Calculated properties

1. V53Th (Pm-3m): GGA-PBEsol K0 191 GPa
2. SiS2 (P21/c): r²SCAN+D4 K0 18 GPa
3. Pt27Cu5 (Cmmm): r²SCAN K0 258 GPa
4. Pt2SmGe (Pnma): LDA K0 161 GPa
5. TaScGe (P4/nmm): r²SCAN K0 127 GPa
6. CuS4O13 (P-1): r²SCAN+U+rVV10 K0 18 GPa
7. Ga3Cu12Rh (P4/mmm): r²SCAN K0 160 GPa
8. TaGe2 (I4/mmm): r²SCAN K0 162 GPa
9. Al8AcBa3 (Pmma): r²SCAN K0 42 GPa
10. ScAlB2O6 (P2/c): r²SCAN K0 197 GPa
11. Mg2Sr2As2Se (R-3m): r²SCAN K0 50 GPa
12. Lu2O2Se (P-3m1): r²SCAN K0 128 GPa
13. Os16CsSi14Sb2 (I4/mmm): r²SCAN K0 131 GPa
14. Cu2SiSe3 (Cmc21): r²SCAN+rVV10 K0 75 GPa
15. GdIn11Ge6Te35Se (P1): r²SCAN+rVV10 K0 14 GPa
16. V2ZnO6 (Cmce): r²SCAN K0 50 GPa [measured: V2ZnO6 (monoclinic ambient phase, C2/m): bulk modulus = 129 GPa (300 K, high-pressure synchrotron powder XRD)]